Calculated properties

1. CuAu-ordered GaAlN2 in P-4m2, neutral Ga-on-Al antisite, 32-atom cell: GGA-PBEsol mean radial shift ⟨Δr⟩ of the defect's first neighbours (negative if inward) 0.048 Å, largest displacement of a host atom 0.048 Å
2. SnCuO2 in P4mm: rev-vdW-DF2+U average band velocity magnitude at EF 3.296 10⁵ m/s
3. (010) HfSnO4 surface in P21/m, #11, 3.5 Å film: HSE06@PBE ionisation energy 9.01 eV
4. (110) chalcopyrite CuInSe2 surface in I-42d, #122, 8.2 Å film: GGA-PBE ionisation energy 4.79 eV [observed: CuInSe2 (I-42d): ionisation energy 5.65 eV (single crystal, (011) face, photoelectron spectroscopy)]
5. Zr2Sc4VTe2 in Amm2, #38: GGA-PBE (remark: doubtful: it includes the strain energy of another functional's geometry) E_f -0.54 eV/atom
6. GeSb2Se2Te2 in R3m, #160, free-standing 2D crystal, 2 layers: r2SCANh (remark: doubtful: the step to a band edge, which was taken from another method's bands, may not hold here) E_vac − EF 4.04 eV
7. (001) ZnP2O6 surface in C2/c, #15, 4.7 Å film: RPBE CBM depth below vacuum 5.09 eV
8. Pt3SSe5 in P3m1, #156, V_Pt^0 (site 2 of 3), 36-atom cell, from the pure elements: PBE+D3(BJ) ΔEf 2.66 eV
9. (11-20) In2GaAl2As5 surface in R3m, #160, 6.2 Å film: AM05 (remark: doubtful: it includes the strain energy of another functional's geometry) surface energy 0.63 J m⁻²
10. (010) ordered TaAs0.5P0.5 surface in Imm2, #44, 8.5 Å film: RPBE (remark: doubtful: it includes the strain energy of another functional's geometry) surface energy 2.36 J m⁻²
11. Janus PtSSe in P3m1, #156, V_Pt^0, 27-atom cell, from the pure elements: PBE+D3(BJ) ΔEf 2.45 eV
12. W3AlMo2N6 in Cm, #8: PET-OMat-S (machine-learned potential) shear modulus (VRH average) 200.7 GPa, aggregate Young's modulus Y (VRH) 500.5 GPa, highest Gamma-point phonon wavenumber of the calculated cell 675.4 1/cm
13. Ni3Cu3Sb2 in P-4m2, #115, Si_Sb (next to 4 Cu and 8 Ni), 25% Si: GGA-PBEsol length of lattice vector a 3.701 Å, c-axis length 7.384 Å, mean dopant-site bond length (CN = 12) 2.543 Å, change in cell volume per atom -4.013 %
14. θ-Al2O3 in C2/m, Si substituting for Al (4-fold site), 12.5% Si: GGA-PBEsol calculated widest band gap in the vicinity of the Fermi level 3.870 eV, calculated HOMO-LUMO gap 0.000 eV [observed: undoped Al2O3 (θ, C2/m): band gap 7.4 eV]
15. VPtSi in F-43m, #216, Al_Si, 25% Al: GGA-PBE average DOS within approximately ±0.4 eV of the Fermi level 0.726 states/eV per atom, spin polarization around the Fermi energy 78.11 %, total magnetization of the cell 2.922 μB, maximum site-projected spin moment 0.756 μB
16. 1T-SnSe2 in P-3m1, sheet, 1 layer: PBEsol+D3(BJ)+SOC CBM depth below vacuum 5.25 eV [observed: SnSe2 (P-3m1): electron affinity 5.18 eV (n-type)]